Calculated properties

Formula & Symmetry & System & Functional & Remark & Result & experimental value \\
\hline
NiFe & P-6m2 & - & SevenNet-l3i5 (machine-learned potential) & - & heat of formation -0.04 eV atom⁻¹ & - \\
RbNaLi$_2$Se$_4$ & P-6m2, #187 & SL with (m, n) = (3, 3) & DFT (PBEsol) & - & average volume per atom 25.1 Å3/atom & - \\
Li$_2$CuAgF$_4$ & P-3m1, #164 & SL with (m, n) = (2, 2) & DFT (PBEsol) & - & ρ 5.412 g/cm³; mean nearest-neighbor separation 2.083 Å; a 2.883 Å; lattice parameter c 22.27 Å; Ag–neighbour distance averaged over the 6 closest atoms 2.471 Å; Cu–neighbour distance averaged over the 6 closest atoms 2.253 Å & - \\
Ga3AlP2Sb2 & Cm & - & DFT (r2SCAN) & - & heat of formation -0.32 eV atom⁻¹ & - \\
HfTiTa$_2$N$_4$ & Pmm2, #25 & SL with (m, n) = (2, 2) & DFT (PBEsol) & doubtful: it includes the strain energy of another functional's geometry & heat of formation -1.54 eV atom⁻¹ & - \\
Mn$_2$Co$_2$SbAs & P-4m2, #115 & SL with (m, n) = (2, 2) & PET-OMat-S (machine-learned potential) & - & heat of formation -0.15 eV atom⁻¹ & - \\
MnBi$_2$Te$_4$ & - & 2D sheet, bilayer, parallel stacking, Te over Te & vdW-DF-cx & - & maximum local spin moment 4.285 Bohr magnetons & - \\
PdCuSnBi & P3m1, #156 & - & DFT (PBEsol) & - & heat of formation -0.21 eV atom⁻¹ & - \\
Co$_2$Zn$_2$O$_2$TeSe & P3m1, #156 & SL with (m, n) = (1, 1) & DFT (PBE) & doubtful: the average over energy may be far from the value at the Fermi level itself, and can even change the other way & electronic density of states near the Fermi level (within about 0.4 eV) 0.611 states/eV per atom & - \\
CoPtNi & P3m1 & - & DFT (r2SCAN) & - & electronic density of states near the Fermi level (within about 0.4 eV) 0.970 states/eV per atom; degree of spin polarisation around E$_F$ -68.03 %; maximum local spin moment 2.067 Bohr magnetons & - \\
Ag$_2$InSn & P2/m, #10 & SL with (m, n) = (3, 3) & DFT (PBEsol) & - & average volume per atom 20.6 Å3/atom & - \\
HfSnS$_3$Se & P3m1, #156 & - & SevenNet-l3i5+D3(BJ) (machine-learned potential) & - & heat of formation -1.03 eV atom⁻¹ & - \\
NaLiAs$_2$Se$_4$ & Cm, #8 & SL with (m, n) = (1, 1) & DFT (PBEsol) & - & direction-averaged hole mass m$_h$ (harmonic mean) 0.437 m_e & - \\
HfVO$_4$ & Cmmm, #65 & SL with (m, n) = (1, 1) & DFT (r2SCAN) & - & ρ 7.302 g/cm³; mean nearest-neighbor separation 1.952 Å; a 6.486 Å; lattice parameter b 6.595 Å; lattice parameter c 3.120 Å; V–neighbour distance averaged over the 6 closest atoms 1.955 Å & - \\
ThNBr & P4/nmm & - & DFT (r2SCAN) & - & CBM effective mass 0.80 m_e & - \\
InGaS$_2$ & - & 2D sheet, untwisted bilayer, S facing a hollow of the other layer & PBE+D3(BJ) & doubtful & valence band maximum below the vacuum level 5.77 eV & - \\
PtSSe & - & 2D sheet & DFT (PBE) & doubtful & valence band maximum below the vacuum level 6.34 eV & - \\
PtAu & Cmme, #67 & SL with (m, n) = (4, 4) & DFT (PBE) & - & electronic density of states near the Fermi level (within about 0.4 eV) 0.752 states/eV per atom & - \\
HfZrS2Se2 & Pm & - & PBE+D3(BJ) & - & calculated band gap E$_g$ 0.40 eV & - \\
WS$_2$ (tungsten disulfide) & - & 2D sheet & DFT-LDA & - & CBM depth below vacuum 3.93 eV & - \\
AlInGa2Sb4 & Pm & periodic 3/3 multilayer & DFT (PBEsol) & - & ρ 5.287 g/cm³; mean nearest-neighbor separation 2.670 Å; a 7.238 Å; lattice parameter b 13.18 Å; lattice parameter c 7.589 Å; angle β between the conventional lattice vectors a and c 90.00 degrees & - \\
NiClBr & - & sheet, two layers, turned 180°, Cl over Cl & PBEsol+U & - & magnetic moment per atom 0.67 μB/atom & - \\
ZrSSe & - & 2D sheet, bilayer, 180° twist, S on top of Zr & r²SCAN+rVV10 & doubtful & valence band maximum below the vacuum level 6.27 eV & - \\
Pb$_2$GeSn & P3m1, #156 & - & DFT (PBE) & - & electronic density of states near the Fermi level (within about 0.4 eV) 0.335 states/eV per atom & - \\
η-AuSn$_4$ & Ccce, #68 & - & DFT (PBE) & - & average volume per atom 26.4 Å3/atom & AuSn4 (Aea2): volume 24.84 Å³/atom (diffraction) \\
Ag$_2$TaNbO$_6$ & R-3, #148 & SL with (m, n) = (1, 1) & DFT (r2SCAN) & - & heat of formation -2.19 eV atom⁻¹ & - \\
ZnCdTe$_2$ & P3m1, #156 & SL with (m, n) = (1, 1) & MACE-MPA-0 (machine-learned potential) & - & average volume per atom 33.2 Å3/atom & - \\
La2AlGaO6 & P4/mmm & 1 + 1 superlattice & MACE-MPA-0 (machine-learned potential) & - & bulk modulus 196 GPa & - \\
TiSi$_2$C$_3$ & P6$_3$mc, #186 & - & DFT (PBEsol) & - & average volume per atom 11.2 Å3/atom & - \\
MgZnO$_2$ & P-4m2, #115 & SL with (m, n) = (2, 2) & PET-MAD-S 1.6 (machine-learned potential) & - & average volume per atom 11.8 Å3/atom & - \\
2H-CuScO2 & P63/mmc & - & optB88-vdW & doubtful: it includes the strain energy of another functional's geometry & heat of formation -2.65 eV atom⁻¹ & - \\
TaSnSe$_4$ & P2/m, #10 & - & PBE+D3(BJ) & - & a 5.906 Å; lattice parameter b 3.630 Å; lattice parameter c 6.776 Å; ρ 7.037 g/cm³; mean nearest-neighbor separation 2.621 Å; angle β between the conventional lattice vectors a and c 91.29 degrees & - \\